Simulation summary

| formula | symmetry | system | experiment | method | formation energy [eV per atom] |
|---|---|---|---|---|---|
| rhombohedral Ga₂Co₃Nb₂ | R3m, No. 160 | - | - | PBEsol | -0.35 |
| tetragonal TaLa₄N₅ | I4/m, No. 87 | - | - | r²SCAN | -1.41 |
| skutterudite Ge₃Ir₂S₃ | - | - | - | r²SCAN | -0.59 |
| Sm-type lithium | - | - | - | r²SCAN | 0.00 |
| ZrS3 | P21/m | - | formation enthalpy -619.8 kJ/mol, or -1.606 eV/atom (powder, assessed value from Chemical Thermodynamics of Zirconium) | r2SCAN+D4 | -1.44 |
| monoclinic Li₂P₂S₆ | P2₁/c, No. 14 | - | - | r2SCAN+rVV10 | -0.68 |
| Y4AsTe3 | Cmmm | - | - | r2SCAN+rVV10 | -1.66 |
| orthorhombic TlScCa | Pnma, No. 62 | without spin polarization | - | r²SCAN | -0.40 |